First-principles data

Q: What does DFT-HSE06 give for CuCrHfSe4 (Imma)?
A: The computed energy band gap is 0.73 eV.

In experiments on SiAs (C2/m), the band gap is 1.45 eV (powder, diffuse reflectance).
Q: What does DFT-HSE06 give for silicon arsenide (P63/mmc)?
A: The computed energy band gap is 0.95 eV.

Q: What does DFT-HSE06 give for SmTiO3 (Pnma) (remark: 4f levels left out)?
A: The computed energy band gap is 2.00 eV.

Q: What does DFT-PBEsol give for La3Sn4 (Cmcm)?
A: The computed energy band gap is 0.00 eV.

Task: estimate the DFT-HSE06 result for CdZn7O8 (Cm).
Answer: computed energy band gap 2.22 eV

Q: What does DFT-r2SCAN give for Ba8Sr8Ca8Mo7SeO48 (F-43m)?
A: The computed energy band gap is 2.50 eV.

Q: What does DFT-r2SCAN give for Nb2SiC (P63/mmc) (NM calculation)?
A: The computed energy band gap is 0.00 eV.

Task: estimate the DFT-r2SCAN result for GaCrTeO6 (P42nm).
Answer: computed energy band gap 1.87 eV

Q: What does DFT-HSE06 give for Sr2Zn3O5 (Immm)?
A: The computed energy band gap is 2.01 eV.

Task: estimate the DFT-r2SCAN result for BaAu3Bi3 (P63/m).
Answer: computed energy band gap 0.00 eV

In the lab, Tl2Sn2S5 (C2/c) shows a band gap of 1.17 eV.
Q: What does r2SCAN+rVV10 give for Tl2Sn2S5 (C2/c)?
A: The computed energy band gap is 1.63 eV.

Task: estimate the HSE06+D3 result for CsTaSBr4 (C2).
Answer: computed energy band gap 3.02 eV